| compound | symmetry | case | observed | method | remark | magnetic moment per atom [Bohr magnetons per atom] |
|---|---|---|---|---|---|---|
| MnB | Cmcm | +3% biaxial strain in the (001) plane | unstrained MnB (Cmcm): saturation moment per atom = 0.77 μB (10 K, vibrating-sample magnetometry) | HISS | - | 1.4 |
| MnCu4In | F-43m | spins up-up-down-down | - | r2SCAN | - | 0.0 |
| Bi2RuScO6 | P4/mmm | - | - | PBEsol | - | 0.1 |
| FePd3Pt5 | Imm2 | spins alternating (001) planes | - | r2SCAN | - | 0.0 |
| Fe2CoAlC | P4/mmm | - | - | PBEsol | - | 0.4 |
| SrV2MoO8 | C2/m | - | - | r2SCAN | - | 0.2 |
| Mg2Mn2S3Se | Cm | +2% uniaxial strain along [001] | - | M06-2X | - | 0.0 |
| Co2B | Fddd | spins ferromagnetic | Co2B (I4/mcm): saturation moment per atom = 0.5222 μB (single crystal, easy-axis spontaneous magnetization from Arrott-Belov plots) | PBEsol | - | 0.6 |
| WCoPt6 | Fmmm | - | - | HISS | - | 0.4 |
| Pd2Cu3Ni2 | R3m | - | - | r2SCAN | - | 0.2 |
| MnHgF2 | C2/m | +3% biaxial strain in the (001) plane, other dimensions held | - | PBEsol | - | 0.0 |
| Au2Co2TeO6 | C2/m | - | - | MS2 | - | 0.5 |
| VAu2 | Cmcm | -0.5% biaxial strain in the (001) plane | - | PBEsol | - | 0.0 |
| CoPd | Pmma | +3% biaxial strain in the (001) plane, other dimensions held | unstrained CoPd (Fm-3m): saturation moment per atom = 1.16 μB (extrapolated to 0 K and infinite field, magnetic induction) | PBEsol+SOC | - | 1.1 |
| CoAu7Si2 | I4/mmm | on the lattice of CoPt7Si2 | - | PBEsol | - | 0.2 |
| NbMo2CrN2 | P4mm | +3% biaxial strain in the (001) plane | - | PBEsol | - | 0.3 |
| MnPtNiIn | F-43m | at 4 GPa | - | LDA | - | 1.0 |
| Zr2MnNi2 | Immm | - | - | PBEsol | - | 0.5 |
| Au2MnGeSe4 | I-42m | - | - | LDA | - | 0.6 |
| Fe5CoRh2 | I4/mmm | -0.75% biaxial strain in the (001) plane | - | LDA | - | 2.1 |
| Sc2MnAuC | P4/mmm | - | - | PBEsol+SOC | not the ground state; doubtful | 0.2 |
| NiFe | P42/mmc | started as P42/mmc | NiFe (alloy, Fm-3m): saturation moment per atom = 1.64 μB (magnetic induction) | WC | - | 1.6 |
| TiAu2 | I4/mmm | +1.5% biaxial strain in the (110) plane | - | r2SCAN | - | 0.2 |
| Hf3VS8 | R-3m | - | - | HSE06+D3(BJ) | doubtful | 0.1 |